First-principles data

AlGa$_3$O$_6$ in Cm, -2.4% [010] uniaxial strain by HSE06@PBE -> calculated band gap 4.30 eV [measured: Al0.5Ga1.5O3 (alloy, monoclinic beta, C2/m): band gap = 5.15 eV (film, XPS energy loss onset)]
Pb$_2$Sn$_2$S$_3$Te, 2D form by HSE06@PBE -> calculated band gap 0.47 eV
MgCdZn4O6 in P2/m, +1.6% biaxial strain in the (001) plane by r2SCAN -> calculated band gap 1.18 eV
NbVCN in R3m, (0001) biaxial strain, ε = -2.4% by WC -> calculated band gap 0.00 eV
SnHfZnMgO$_6$ in R3, +2.4% axial strain along [0001] at fixed cross-section by HSE06@PBE -> calculated band gap 4.84 eV
CuCdF$_3$ in P2/m, in the unit cell of CaCuF$_3$ by PBE -> calculated band gap 0.83 eV
Pd3Bi2AlCl2 in No. 119 by PBE+D3(BJ) -> calculated band gap 0.00 eV
SnZrSSe$_3$, 2D form, +1.2% uniaxial strain along the shortest lattice vector by LDA -> calculated band gap 0.00 eV
alpha-gallium mononitride, (0001) biaxial strain, ε = +0.75% by GW (G0W0@PBE) -> calculated band gap 2.71 eV [measured: unstrained GaN (hexagonal, P63mc): band gap = 3.5 eV (0 K)]
SrBaO$_{20}$ in P422, -2% [110] uniaxial strain by LDA -> calculated band gap 0.00 eV
4H-stannic sulfide by GW (G0W0@PBE) -> calculated band gap 1.94 eV [measured: band gap = 2.22 eV (4-layer polytype, optical absorption)]
Sn$_4$VS$_9$Se in P3m1, (0001) biaxial strain, ε = +2.4% by r2SCAN -> calculated band gap 0.00 eV
AlInN$_2$ in R3m by WC -> calculated band gap 0.91 eV [measured: Al0.5In0.5N (alloy, wurtzite, P63mc): optical gap = 2.56 eV (film, sputtered on sapphire, degenerate n-type 10^20-10^21 cm-3, Burstein-Moss shifted)]
VNb$_2$N$_3$ in P$\bar{3}$m1, under an applied pressure of 1.5 GPa by PBEsol -> calculated band gap 0.00 eV
cesium thallium trichloride in Fm$\bar{3}$m by HSE06@PBE -> calculated band gap 1.64 eV [measured: CsTlCl3 (perovskite): optical gap = 2.5 eV (approximate value)]
titanium orthosilicate in P6$_3$mc by PBE (remark: doubtful) -> calculated band gap 3.99 eV
WPb$_3$O$_5$BrCl in Cmcm, (010) biaxial strain, ε = -3% by PBEsol0 -> calculated band gap 3.84 eV
ZrHfPb$_2$O$_6$ in P4/mmm, under an applied pressure of 9 GPa by PBEsol -> calculated band gap 2.38 eV
Al$_5$In$_3$N$_8$ in P3m1, +2.25% shear, axes [1$\bar{1}$00] and [0001] by PBEsol -> calculated band gap 0.39 eV
SnZnSc$_2$O$_6$ in P$\bar{6}$m2 by PBEsol -> calculated band gap 0.39 eV
epsilon-iron monosilicide in P2$_1$3 by r2SCAN -> calculated band gap 0.32 eV [measured: band gap = 0.06 eV (cubic, single crystal, electrical resistivity)]
CaMgOS in R3m, at 2.5 GPa by PBE -> calculated band gap 2.31 eV
AlCd$_2$AgS$_4$ in Pmn2$_1$, (001) biaxial strain, ε = +3% by PBEsol -> calculated band gap 1.39 eV
SnGe$_2$SiO$_8$ in C2/m, +1% [001] uniaxial strain by HSE06@PBE -> calculated band gap 3.70 eV